intermetallic Ca2PdIrIn (space group Pmmm, No. 47), 1/1 SL by DFT (r2SCAN) => theoretical E_gap 0.00 eV
manganese ruthenium antimonide (MnRu2Sb) (space group P4/mmm, No. 123) by DFT (LDA) => theoretical E_gap 0.00 eV
francium cesium platinum hydride (FrCsPtH2) (space group P4/mmm, No. 123), 2/2 SL by DD-r²SCANH => theoretical E_gap 2.62 eV
MAX-phase Ti2GaC by hybrid DFT (HSE06) => theoretical E_gap 0.00 eV
nickel telluride (NiTe), 2D sheet, 2L, θ = 180°, Te atop Ni by vdW-DF2 => theoretical E_gap 0.00 eV
LaRhBC (space group P4/nmm, No. 129) by rev-vdW-DF2 => theoretical E_gap 0.00 eV
KAgBr2 (space group Pmmn), 2 + 2 superlattice by DFT (LDA) => theoretical E_gap 1.85 eV
rubidium scandium selenide (RbScSe2) (space group R3m, No. 160) by PBEsol0 => theoretical E_gap 3.10 eV
potassium sodium niobium oxide (KNaNb2O6) (space group Pmma, No. 51), 2/2 SL by hybrid DFT (HSE06) => theoretical E_gap 2.92 eV
scandium bismuth telluride (Sc3Bi2Te) (space group P-3m1, No. 164) by hybrid DFT (HSE06) => theoretical E_gap 0.00 eV
Rb2K2ZnCdPbSn (space group Cm), 1 + 1 superlattice by GW (G0W0 from r²SCAN) => theoretical E_gap 0.72 eV
nickel gallium telluride (Ni3GaTe2), 2D sheet by r²SCAN+rVV10 => theoretical E_gap 0.00 eV
MgZr2In (space group P4/mmm) by hybrid DFT (HSE06) => theoretical E_gap 0.00 eV
lead tin selenide (Pb3SnSe4) (space group Pmm2, No. 25) by PBE0 => theoretical E_gap 1.12 eV
Sr2Ag2Bi2Se3S3 (space group P-1, No. 2), 2/2 SL by DFT (r2SCAN) => theoretical E_gap 1.27 eV
intermetallic RuSn2 (space group I4/mcm, No. 140) by AM05 => theoretical E_gap 0.00 eV
strontium silver bismuth selenide (SrAgBiSe3) (space group P21/m, No. 11) by PBEsol0 => theoretical E_gap 2.16 eV
intermetallic Hf2Al (space group Cmcm, No. 63) by r²SCAN+SOC => theoretical E_gap 0.00 eV
magnesium cadmium selenide (MgCdSe2) (space group I-42d, No. 122) by hybrid DFT (HSE06) => theoretical E_gap 2.53 eV
Hf4Fe3Ir (space group P4/mmm) by hybrid DFT (HSE06) => theoretical E_gap 0.00 eV
Sc2NiRuGa2 (space group Pmma), 2 + 2 superlattice by hybrid DFT (HSE06) => theoretical E_gap 0.00 eV
RuSb (space group Pnma) by DFT-PBEsol => theoretical E_gap 0.00 eV; vs experiment: band gap = 0 eV (a metal, no gap)
Zr6CN2 (space group P-31m, No. 162) by HISS => theoretical E_gap 0.00 eV
NaAgCdSeS (space group P3m1), 1 + 1 superlattice by hybrid DFT (HSE06) => theoretical E_gap 0.54 eV
intermetallic Sc2Ni8ZnAu (space group P-4m2, No. 115), 1/1 SL by LDA (VWN) => theoretical E_gap 0.00 eV
Y2CuInC (space group P4/mmm) by HSE12s => theoretical E_gap 0.00 eV
intermetallic WPt4 (space group I4/m, No. 87) by DFT-PBEsol => theoretical E_gap 0.00 eV
wolframite-type ScNbO4 by r²SCANh => theoretical E_gap 4.94 eV; vs experiment: band gap = 4.8 eV (monoclinic wolframite-type, powder, UV-vis diffuse reflectance)
SnSe2 (space group I-42d) by evGW@r²SCAN => theoretical E_gap 2.76 eV; vs experiment: SnSe2 (P-3m1): band gap = 1.03 eV
intermetallic MgPtAl (space group P63/mmc, No. 194) by DFT (r2SCAN) => theoretical E_gap 0.00 eV
intermetallic La4Zn2Al (space group R-3m, No. 166) by r²SCAN+SOC => theoretical E_gap 0.00 eV
Ta2SiGe3 (space group Amm2, No. 38) by hybrid DFT (HSE06) => theoretical E_gap 0.00 eV; vs experiment: TaGe1.5Si0.5 (alloy): band gap = 0 eV (metallic, no gap)